According to LDA, huanzalaite (MgWO4) has an energy of formation of -2.77 eV per atom. As measured, it has a formation enthalpy of -366.3 kcal/mol, or -2.647 eV/atom (298 K).

According to G0W0 from PBE, Cs2In2(Te4O10)(TeO3)2 (space group P-1) (geometry: r2SCAN) has a calculated least direct gap of 5.01 eV.

At the BLYP level, CePt2 (space group Fd-3m) shows a lattice constant a of 7.948 Å. In experiments on it, a = 7.725 Å (C15).

At the HISS level, BaPd(IO3)4 (space group P1) (geometry: r2SCAN) shows a calculated least direct gap of 4.92 eV. Experiment gives it a band gap of 1.97 eV (UV-vis diffuse reflectance).